Formula	Space group	System	Method	Remark	E_form [eV atom⁻¹]	lab value
Na3Ag2Cl5	Immm	-	PBE+D3(BJ)	doubtful: it includes the strain energy of another functional's geometry	-1.36	-
S₃Sb₄Se₃	Cm, No. 8	-	PET-OMAD-S (machine-learned potential)	doubtful: it includes the strain energy of another functional's geometry	-0.24	-
AlIn₂Sb₃	P3m1, No. 156	-	DFT (PBEsol)	-	-0.07	-
double perovskite LiO₆ReSr₂	Fm-3m, No. 225	-	SevenNet-l3i5 (machine-learned potential)	-	-2.33	-
LiNa₂Te₃	Cmcm, No. 63	-	DFT (PBE)	doubtful: it includes the strain energy of another functional's geometry	-0.69	-
MnP-type GePt	Pnma, No. 62	-	MACE-MPA-0 (machine-learned potential)	-	-0.49	formation enthalpy = -90.79 kJ/mol (direct synthesis calorimetry)
orthorhombic BaCl2	Pnma	-	RPBE+D3	doubtful: it includes the strain energy of another functional's geometry	-2.65	formation enthalpy = -2.972 eV/atom (298 K)
Al₃GaMg₅O₁₂Zn	Cm, No. 8	-	r2SCAN+D3(BJ)-ATM	doubtful: it includes the strain energy of another functional's geometry	-2.76	-
Pt₂STe₃	P3m1, No. 156	-	SevenNet-0 (machine-learned potential)	doubtful: it includes the strain energy of another functional's geometry	-0.30	-
AsBr₂ClSb₂	Pmn2₁, No. 31	-	MS2	doubtful: it includes the strain energy of another functional's geometry	-0.33	-
Bi₃Fe₄SbV₄	P-43m, No. 215	-	DFT (r2SCAN)	-	0.23	-
AlCo₂Si₂	P-3m1, No. 164	-	DFT (PBE)	-	-0.52	-
GaInS₂	Pmn2₁, No. 31	-	DFT (PBE)	doubtful: it includes the strain energy of another functional's geometry	-0.51	-
BeS₃Zn₂	P3m1, No. 156	-	rSCAN	doubtful: it includes the strain energy of another functional's geometry	-1.03	-
Zr3MoN4	P-6m2	-	MACE-MPA-0 (machine-learned potential)	-	-1.29	-
GeSiO4	C2	-	DFT (PBE)	-	-2.08	-
NbSi₈TaW₂	P-1, No. 2	-	DFT (r2SCAN)	-	-0.36	-
NbS₄Se₂TaW	Cm, No. 8	-	DFT-LDA	doubtful: it includes the strain energy of another functional's geometry	-1.09	-
Hf₄Nb₂Si₈TaTi	Cmmm, No. 65	-	DFT (r2SCAN)	-	-0.39	-
Hf₃O₈V	C2/m, No. 12	-	PW91	doubtful: it includes the strain energy of another functional's geometry	-3.27	-
SnSiO4	C2221	-	DFT-LDA	-	-2.22	-
InO₇ScSi₂	C2, No. 5	-	DFT (r2SCAN)	doubtful: it includes the strain energy of another functional's geometry	-3.00	-
Se₄Te₂Ti₂Zr	C2/m, No. 12	-	DFT (r2SCAN)	doubtful: it includes the strain energy of another functional's geometry	-1.22	-
Cl₆GeMn	R3, No. 146	-	rev-vdW-DF2	-	-1.01	-
HfO₄V	P2₁/c, No. 14	-	DFT (PBE)	doubtful: it includes the strain energy of another functional's geometry	-2.91	-
Au₃CoCu₂Sn₆	P-3m1, No. 164	-	PET-OMat-S (machine-learned potential)	-	-0.10	-
MgV2O6	C2/m	-	DFT (r2SCAN)	-	-2.69	formation enthalpy = -526.19 kcal/mol (298 K)
LiB2C4	Amm2	-	DFT (PBEsol)	-	0.00	-
Pt₂Se₆Sn	C2/m, No. 12	atomically thin sheet, 1 layer thick	PBE+D3(BJ)	-	-0.26	-
Hf₂N₅TiZr₂	Immm, No. 71	-	DFT (PBE)	doubtful: it includes the strain energy of another functional's geometry	-1.72	-
beta-Ge3N4	P63/m	-	DFT (r2SCAN)	doubtful: it includes the strain energy of another functional's geometry	-0.17	Ge3N4 (phase not stated): formation enthalpy = -65.3 kJ/mol (298 K)
In2AlGaO6	R3	-	DFT (PBEsol)	-	-2.05	-